- chalcopyrite CdSiP2, Pb replacing Cd, 1 out of 10: HISS calculated widest gap near the Fermi level 1.003 eV, calculated gap between filled and empty levels 0.852 eV; vs measured: undoped CdSiP2 (I-42d): band gap = 2.2 eV
- barium cobalt nitride Ba2CoN2, (001)-oriented film, around 13 Å in thickness, indices relative to the ordered structure's axes, outermost N exchanged for P: PBEsol magnetic moment 0.36 μB per atom
- Ge2SSe3 (Cm): DD-RSH-CAM calculated widest gap near the Fermi level 2.671 eV, calculated gap between filled and empty levels 2.671 eV
- Hf-Pt-Cu-In compound HfPtCuIn (F-43m, cubic), neutral B at an interstitial site, simulation box of 32 atoms: HSE06 density of states within about 0.4 eV of the Fermi level 0.272 states/eV per atom
- indium gallium aluminum phosphide In2GaAl4P7 (Imm2, orthorhombic), neutral Al on the In site, simulation box of 28 atoms: r2SCAN mean outward shift of the defect site's first shell of neighbours -0.139 Å, largest shift of a host atom 0.155 Å
- rubidium cobalt fluoride Rb2CoF4 (I4/mmm, tetragonal), (001) surface plane, t_film = 13.7 Å: PBEsol surface energy 0.13 J/m²
- Mo3AsP2 (R32, rhombohedral): SevenNet-l3i5 (machine-learned potential) bulk modulus 188 GPa
- silver nickel telluride AgNi5Te8 (I-4m2, tetragonal), neutral vacancy on the Ni sublattice (4-fold site), 28-atom cell, chemical potentials of the pure elements: SCAN+rVV10 (remark: doubtful: it includes the strain energy of another functional's geometry) formation energy 0.09 eV